DFT results

Crystal	Space group	System	experimental value	Theory	Result
antimony(III) sulfide	Pmn2_1	-	Sb2S3 (Pnma): volume 24.36 Å³/atom (diffraction)	r2SCAN+D3(BJ)	volume 29.4 Å³/atom
Be2Zn2S3Te	Amm2	at 4 GPa	-	PBEsol	volume 17.7 Å³/atom
YZr3N4	Cmmm	-	-	r2SCAN	theoretical band gap 0.00 eV
GaAl2SbP2	Cm	-	-	MGGAC	mean electron effective mass 0.36 m_e
SrTa2Si2C	P4/mmm	-	-	LAK	density of states within about 0.2 eV of the Fermi level 0.324 states/eV per atom
AuTlI3Br	Cc	-	-	rVV10	formation energy -0.60 eV/atom
AlSbSe3	C2/m	on the lattice of AlAsSe3	-	HSE06+D3(BJ)	theoretical smallest direct gap 1.608 eV
CoPdGe2Si2	R-3m	-	-	HSE06	formation energy -0.20 eV/atom